{"compound": "rubidium hexabromotellurate", "space_group": "I4/m, tetragonal", "method": "GGA-PBEsol", "atomic volume [A^3/atom]": 34.3}
{"compound": "Ga3Co4Ge", "space_group": "P4/mmm, tetragonal", "system": "uniaxial [110] strain of -0.5%", "method": "PET-OMat-S (machine-learned potential)", "atomic volume [A^3/atom]": 12.1}
{"compound": "B2AsN", "space_group": "P-4m2", "system": "+0.5% biaxial strain in the (001) plane", "method": "r2SCAN+D3(BJ)-ATM", "atomic volume [A^3/atom]": 9.5}
{"compound": "AlCuRu2", "space_group": "Pmmm, orthorhombic", "method": "GGA-PBEsol", "density of states within about 0.2 eV of the Fermi energy [states/eV per atom]": 1.345, "mean carrier speed at the Fermi energy [10⁵ m/s]": 3.287, "G_VRH [GPa]": 97.49, "E_VRH [GPa]": 256.3, "ν_VRH": 0.314, "isotropic aggregate V_P [km/s]": 6.171}
{"compound": "Pb2PdLaSi", "space_group": "I4mm, tetragonal", "method": "GGA-PBEsol", "atomic volume [A^3/atom]": 24.0}
{"compound": "PdCs2O2", "space_group": "Cmc2_1, orthorhombic", "method": "GGA-PBEsol", "lowest optical phonon frequency at Γ (imaginary shown as negative) [cm⁻¹]": 17.79}
{"compound": "TiTaGe", "space_group": "Fmmm, orthorhombic", "method": "GGA-PBEsol", "atomic volume [A^3/atom]": 16.2}
{"compound": "Ba2GeSe4", "space_group": "Ama2", "system": "-2.4% biaxial strain in the (001) plane, other dimensions held", "method": "r²SCAN", "remark": "without LO-TO splitting", "highest phonon wavenumber at q = 0 (without LO–TO splitting) [cm⁻¹]": 283}
{"compound": "La2Ti4Pd3Rh", "space_group": "Amm2", "method": "GGA-PBEsol", "remark": "doubtful: it relaxed to a cell whose proportions differ from the given one's by over 8%", "bulk modulus B [GPa]": 113}
{"compound": "GaInSb2", "space_group": "P2/m, monoclinic", "system": "lattice fixed to that of InAuSb2", "method": "mBEEF", "calculated band gap E_g [eV]": 0.00, "observed": "unstrained Ga0.5In0.5Sb (alloy, F-43m): band gap = 0.34 eV"}
{"compound": "Zn2CdCs2O4", "space_group": "C2/m, monoclinic", "method": "mTASK", "m_e* [m_e]": 0.43}
{"compound": "Sr2NiCuSb2", "space_group": "P-6m2", "method": "r²SCAN", "remark": "without LO-TO splitting", "highest phonon wavenumber at q = 0 (without LO–TO splitting) [cm⁻¹]": 208}
{"compound": "BiLu2PO6", "space_group": "R3m, rhombohedral", "method": "MACE-MPA-0+D3(BJ) (machine-learned potential)", "atomic volume [A^3/atom]": 16.5}
{"compound": "HfMnF6", "space_group": "R-3, rhombohedral", "system": "lattice fixed to that of MnTiF6", "method": "HSE06", "largest local spin magnetic moment μ_spin [Bohr magnetons]": 4.470}
{"compound": "SnGe3Si6", "space_group": "R3m, rhombohedral", "system": "(0001) biaxial strain, ε = -1.2%", "method": "MACE-MPA-0 (machine-learned potential)", "energy relative to the unstrained structure [meV/atom]": 3.118, "mean in-plane stress σ_∥ (positive = tensile) [GPa]": -1.868}
{"compound": "InAlMg6", "space_group": "P4/mmm, tetragonal", "method": "LAK", "E_f [eV per atom]": -0.02}
{"compound": "Ag2TeI4", "space_group": "I4/m, tetragonal", "system": "(100) biaxial strain, ε = -1.6%", "method": "r²SCAN", "remark": "without LO-TO splitting", "highest phonon wavenumber at q = 0 (without LO–TO splitting) [cm⁻¹]": 136}
{"compound": "PtScP", "space_group": "F-43m, cubic", "method": "sX-LDA", "m_e* [m_e]": 0.08}
{"compound": "Al3NiZnIrZr3", "space_group": "P-6, hexagonal", "method": "r²SCAN", "E_f [eV per atom]": -0.77}
{"compound": "Sn2MoHfS8", "space_group": "C2/m, monoclinic", "method": "GGA-PBEsol", "E_f [eV per atom]": -0.70}
{"compound": "AlFeMnW", "space_group": "F-43m, cubic", "system": "(001) biaxial strain, ε = +1%", "method": "BEEF-vdW", "density of states within about 0.2 eV of the Fermi energy [states/eV per atom]": 0.219, "mean carrier speed at the Fermi energy [10⁵ m/s]": 2.093, "energy relative to the unstrained structure [meV/atom]": 3.536, "mean in-plane stress σ_∥ (positive = tensile) [GPa]": 4.562}
{"compound": "Mg3Y3Zn2Al", "space_group": "P-62m", "method": "LDA", "density of states within about 0.2 eV of the Fermi energy [states/eV per atom]": 0.606}
{"compound": "zinc selenide", "system": "uniaxial [110] strain of +4.5%", "method": "Stillinger-Weber (force field)", "atomic volume [A^3/atom]": 23.2, "observed": "unstrained ZnSe (F-43m): volume = 22.76 Å³/atom (diffraction)"}
{"compound": "Ag5Sr", "space_group": "F-43m, cubic", "method": "OFR2", "density of states within about 0.2 eV of the Fermi energy [states/eV per atom]": 0.490}
{"compound": "Al3AsSb2", "space_group": "P3m1", "system": "at 2 GPa", "method": "r2SCAN0", "calculated min. direct gap [eV]": 2.006}
{"compound": "AgLi3Sr4As4", "space_group": "Imm2, orthorhombic", "method": "r²SCAN", "E_f [eV per atom]": -1.14}
{"compound": "C2H6Zn", "space_group": "P2_1/c, monoclinic", "system": "at a pressure of 1.5 GPa", "method": "rVV10", "lowest optical phonon frequency at Γ (imaginary shown as negative) [cm⁻¹]": 64.50}
{"compound": "NbTa", "space_group": "P2_1/m, monoclinic", "method": "PET-OMat-S (machine-learned potential)", "bulk modulus B [GPa]": 175}
{"compound": "HgBeS2", "space_group": "I-42d, tetragonal", "method": "GGA-PBEsol", "remark": "without LO-TO splitting", "highest phonon wavenumber at q = 0 (without LO–TO splitting) [cm⁻¹]": 538}
{"compound": "GaFeMg", "space_group": "I4mm, tetragonal", "method": "r²SCAN", "remark": "not the ground state", "density of states within about 0.2 eV of the Fermi energy [states/eV per atom]": 0.585, "mean carrier speed at the Fermi energy [10⁵ m/s]": 3.770, "spin polarization around the Fermi energy [%]": -49.58, "largest local spin magnetic moment μ_spin [Bohr magnetons]": 2.410}
{"compound": "CaBaI4", "space_group": "Cmmm, orthorhombic", "method": "r²SCAN", "mean high-frequency relative permittivity": 3.241, "n_avg (long-wavelength limit, mean over directions)": 1.800}
{"compound": "Pb2Cd2S3Se", "space_group": "R-3m", "system": "+1.2% shear strain between [1-100] and [0001]", "method": "PET-MAD-S 1.6 (machine-learned potential)", "energy relative to the unstrained structure [meV/atom]": 0.387, "shear stress σ_s [GPa]": 0.417}